HInO2 in #31 | PBE0@PBE | computed smallest direct gap 3.941 eV [lab value: optical gap = 3.7 eV (at an unstated temperature, by diffuse reflectance, on a powder)]
NiFePBr, sheet | DFT-r2SCAN (remark: doubtful) | work function 4.88 eV
hafnium zirconium tin sulfide (HfZrSn2S8) in #156 | HSE06@PBE | computed smallest direct gap 2.571 eV
ordered Hf0.25Ti0.75O2 in #12, +3.6% (001) biaxial strain | PET-OMat-S (machine-learned potential) | volume 11.5 Å³ per atom
TiSeTe in P-3m1, +2% biaxial strain in the (0001) plane | DFT (LDA) | volume 23.9 Å³ per atom
Mg2ZnPAs in #156 | DFT-PBE | hole mass (harmonic mean over directions) 0.184 m_e
In3Al3Sb3PAs2 in #8, external pressure of 1 GPa | DFT-PBEsol (remark: doubtful: the gap is so narrow that the bands may be crossed or inverted) | computed smallest direct gap 0.036 eV
magnesium zinc hafnium selenide (MgZnHfSe4) in #12 | DFT (LDA) (remark: doubtful: it includes the strain energy of another functional's geometry) | energy of formation -0.94 eV per atom